| compound | symmetry | theory | remark | result | expt. |
|---|---|---|---|---|---|
| MgTiO3 | Cmc21 | SCAN+rVV10 | doubtful: it includes the strain energy of another functional's geometry | enthalpy of formation -3.30 eV atom⁻¹ | MgTiO3 (R-3): formation enthalpy -1570 kJ/mol (298 K, Kubaschewski's thermochemical tables) |
| AlCo₂Ta | Fm3̄m | TASK | - | net magnetic moment μ 0.50 μB/atom | saturation moment per atom 0.375 μB |
| AlZn₃Y₂ | Cm | PET-OMAD-S (machine-learned potential) | - | polycrystalline shear modulus in the Voigt-Reuss-Hill approximation 48.71 GPa; VRH Young's modulus 119.4 GPa; Poisson's ratio (Voigt–Reuss–Hill average) 0.226; polycrystalline longitudinal elastic wave velocity v_l 4.918 km/s; speed of sound (shear waves, polycrystal) 2.927 km/s; θ_D^el 358.4 K | - |
| Ga₂ScYN₄ | P4/mmm | PBEsol | - | volume 11.5 Å³/atom | - |